* ZrNbO4 (P-4m2): GGA-PBEsol DOS near E$_{F}$ (about ±0.2 eV) 0.628 states/eV per atom
* wurtzite GaN: DFT-LDA Hill shear modulus 106.0 GPa, polycrystalline Young's modulus (Hill) 273.0 GPa, elastic stiffness constant C$_{11}$ 370.1 GPa, elastic stiffness constant C$_{12}$ 156.5 GPa, elastic stiffness constant C$_{13}$ 120.1 GPa; vs experiment: shear modulus = 118 GPa, Young's modulus = 320 GPa, C11 = 390 GPa (wurtzite, single crystal, bulk), C12 = 145 GPa (wurtzite), C13 = 106 GPa (wurtzite, single crystal, bulk)
* Pt1 S1 Se3 V1 (P3m1, #156), applied [1$\bar{1}$00]–[0001] shear of +1.5%: HSE06 hybrid DFT theoretical bandgap 0.00 eV
* Cu3NbSe2S2 (Cmm2), +1% biaxial strain in the (001) plane: r2SCAN meta-GGA cell volume per atom 22.0 Å^3/atom
* Hf2NbN3 (P-3m1): SevenNet-l3i5 (machine-learned potential) ΔH$_{f}$ -1.51 eV per atom
* LaFeTe3 (Pm-3m): SevenNet-l3i5 (machine-learned potential) cell volume per atom 25.2 Å^3/atom
* InAl2As3 (P3m1), -1% biaxial strain in the (0001) plane: r2SCAN meta-GGA strain component in the direction normal to (0001) 0.521 %
* Co9 S8 (Fm$\bar{3}$m, #225), biaxially strained by +2% in the (001) plane, cell otherwise fixed: GGA-PBEsol DOS near E$_{F}$ (about ±0.4 eV) 0.447 states/eV per atom, strain energy 10.71 meV/atom, half-trace of the in-plane stress tensor (compression negative) 6.365 GPa
* O3 Sn1 Sr1 (Pm$\bar{3}$m, #221), at the lattice parameters of SrTiO$_{3}$: GGA-PBE static relative permittivity 26.1; vs experiment: unstrained O3 Sn1 Sr1 (Pnma): static permittivity = 12 (ceramic)
* Sc2MgCdIn2O8 (Pm): GGA-PBEsol theoretical bandgap 1.64 eV
* L12 ScPt3 (Pm-3m): MACE-MPA-0 (machine-learned potential) Hill shear modulus 83.45 GPa, polycrystalline Young's modulus (Hill) 218.8 GPa, elastic stiffness constant C$_{11}$ 271.4 GPa, elastic stiffness constant C$_{12}$ 153.8 GPa, elastic stiffness constant C$_{44}$ 105.6 GPa, Hill-averaged Poisson ratio 0.311
* Br3 Cd1 Cs1 (P6$_{3}$/mmc, #194), uniaxially strained by +1% along [0001], zero transverse strain: GGA-PBEsol (remark: without LO-TO splitting) highest-frequency Γ mode without LO–TO splitting 181 1/cm
* Hf1 Pt2 Si1 (P2$_{1}$/m, #11): PET-OMat-S (machine-learned potential) (remark: doubtful: it relaxed to a cell whose proportions differ from the given one's by over 8%; without LO-TO splitting) highest-frequency Γ mode without LO–TO splitting 361 1/cm
* Au1 Na5 O2 S1 (P4/mmm, #123): PET-OMAD-S (machine-learned potential) cell volume per atom 19.4 Å^3/atom
* Sc3GaN4 (P4/mmm): GGA-PBE volumetric mass density 4.837 g/cm3, ⟨d$_{NN}$⟩ 2.193 Å, a-axis lattice constant 3.169 Å, unit-cell edge length c 8.909 Å, mean bond length between the Ga site and its 6 nearest neighbours 2.222 Å
* Cd1 O2 Zn1 (P3m1, #156), biaxially strained by +2% in the (0001) plane, cell otherwise fixed: MACE-MPA-0+D3(BJ) (machine-learned potential) strain energy 7.873 meV/atom, half-trace of the in-plane stress tensor (compression negative) 4.250 GPa
* Br1 F3 (Cmc2$_{1}$, #36): r²SCAN+rVV10 (remark: doubtful: it relaxed to a cell whose proportions differ from the given one's by over 8%) cell volume per atom 14.6 Å^3/atom; vs experiment: volume = 16.07 Å³/atom (diffraction)
* Al4TeSeP2 (Fmm2), at 3 GPa: GGA-PBEsol DOS near E$_{F}$ (about ±0.2 eV) 0.328 states/eV per atom
* Ge2Pb3C3Sn2 (P3m1): rev-vdW-DF2 ΔH$_{f}$ 0.94 eV per atom
* Hg1 S1 Se1 Zn1 (R3m, #160): PET-OMAD-S (machine-learned potential) softest optical mode frequency at q = 0 (negative if unstable) 33.51 1/cm
* Fe2 O7 Sr4 (Cmce, #64): PBE+U theoretical band gap on the k-point mesh, which may exceed the true gap (0 if below 0.1 eV) 2.26 eV
* Sr2SnRuO6 (I4/m): GGA-PBEsol ΔH$_{f}$ -2.06 eV per atom
* Bi2 Fe1 O6 Sc1 (R3, #146): GGA-PBEsol a-axis lattice constant 5.644 Å, unit-cell edge length c 14.07 Å, volumetric mass density 7.891 g/cm3, ⟨d$_{NN}$⟩ 2.060 Å, minimum distance from Sc to its nearest neighbors 2.039 Å, longest center-to-vertex distance in the Sc coordination polyhedron 2.181 Å
* Bi1 Fe2 O6 Sc1 (R3, #146): MACE-MPA-0 (machine-learned potential) softest optical mode frequency at q = 0 (negative if unstable) 110.8 1/cm
* w-BN (P6$_{3}$mc, #186), -1% equibiaxial strain in (10$\bar{1}$0): GGA-PBE unit-cell edge length c 4.182 Å, volumetric mass density 3.515 g/cm3, ⟨d$_{NN}$⟩ 1.557 Å, minimum distance from N to its nearest neighbors 1.557 Å, longest center-to-vertex distance in the N coordination polyhedron 1.567 Å, strain component in the direction normal to (10$\bar{1}$0) 0.207 %; vs experiment: unstrained BN (wurtzite (B4), P63mc): a = 2.55, c = 4.215 Å (X-ray powder diffraction); unstrained BN (wurtzite, P63mc): density = 3.49 g/cm³ (296 K)
* Cd2 Se3 Zn1 (I$\bar{4}$m2, #119), +3% equibiaxial strain in (001): r2SCAN meta-GGA theoretical bandgap 1.13 eV; vs experiment: unstrained Cd2 Se3 Zn1 (alloy, P63mc): band gap = 1.99 eV (295 K, photoluminescence)
* Mo1 Ta1 (R$\bar{3}$m, #166), +3% equibiaxial strain in (0001): r2SCAN meta-GGA DOS near E$_{F}$ (about ±0.2 eV) 0.814 states/eV per atom, half-trace of the in-plane stress tensor (compression negative) 9.950 GPa
* WC-type MoN (P$\bar{6}$m2, #187): SevenNet-l3i5 (machine-learned potential) cell volume per atom 10.3 Å^3/atom; vs experiment: MoN (P63mc): volume = 10.01 Å³/atom (diffraction)
* Ge1 Si1 Ti2 (P2/m, #10), -1.5% equibiaxial strain in (001): GGA-PBEsol (remark: without LO-TO splitting) highest-frequency Γ mode without LO–TO splitting 366 1/cm
* Nb1 O8 Ta1 V2 (Pm, #6), ferromagnetic configuration: vdW-DF-C09 DOS near E$_{F}$ (about ±0.4 eV) 0.432 states/eV per atom, spin polarisation in the vicinity of the Fermi level 61.94 %, maximum local spin moment 1.501 μ_B
* Y2ScAlN4 (R3m), R3m order with 10% unlike pairs: PET-OMat-S+D3(BJ) (machine-learned potential) ΔH$_{f}$ -1.69 eV per atom
* Eu1 Pd1 Si1 (P2$_{1}$3, #198): PBE+U cell volume per atom 23.0 Å^3/atom